Calculated properties

Experimentally, unstrained Al4C3 (R-3m) has a band gap of 2.3 eV (single crystal, optical absorption). According to hybrid DFT (HSE06), rhombohedral aluminum carbide (+3.38% shear, axes [0001] and [11-20]) has a calculated E_gap of 2.10 eV.
At the vdW-DF3-opt2 level, Ti8SiGeC4S2 [#44] (at a pressure of 4 GPa) shows a D(E) averaged from about 0.4 eV below to about 0.4 eV above E_F of 0.365 states/eV per atom.
At the rVV10 level, C5H7N3O3 [#14] (remark: without LO-TO splitting) shows a maximum zone-center phonon frequency (no LO-TO splitting) of 3146 1/cm.
Measurements on InSb (F-43m) find a formation enthalpy of -30.5 kJ/mol (298.15 K). At the PBEsol+D3 level, indium antimonide [#12] shows an enthalpy of formation of 0.06 eV/atom.
At the PET-OMat-S (machine-learned potential) level, the Ti-Mo-Sn compound Ti2MoSn [#131] shows a maximum phonon frequency at Γ (simulation cell) of 324.6 1/cm.
According to DFT (r2SCAN), the Au-In compound AuIn [#62] (+3.6% [100] uniaxial strain) has a mean atomic volume of 21.3 Å^3/atom.
According to MACE-MPA-0 (machine-learned potential), the Ir-Co-Cu-Al compound IrCoCu2Al6 [#156] (remark: without LO-TO splitting) has a maximum zone-center phonon frequency (no LO-TO splitting) of 370 1/cm.
According to DFT (PBEsol), Zn7S3Se4 [#44] (biaxially strained by +0.5% in the (001) plane) has a mean atomic volume of 21.1 Å^3/atom.
At the rVV10 level, C3H9ClSn [#11] (at a pressure of 2 GPa) shows a calculated E_gap of 4.36 eV.
At the MACE-MPA-0 (machine-learned potential) level, Cd6Zn4SeSTe8 [#1] (biaxially strained by -1% in the (001) plane) shows a mean atomic volume of 31.7 Å^3/atom.
At the PET-OMAD-S (machine-learned potential) level, the silver tin antimonide AgSnSb [#156] shows an elastic modulus C11 of 83.25 GPa, an elastic modulus C12 of 48.09 GPa, an elastic modulus C13 of 61.84 GPa, an elastic modulus C33 of 64.97 GPa and an elastic modulus C44 of 33.29 GPa.
At the hybrid DFT (HSE06) level, Fe2GaC [P-6m2] shows a D(E) averaged from about 0.4 eV below to about 0.4 eV above E_F of 0.258 states/eV per atom and a max. atomic spin moment m_s of 1.963 μB.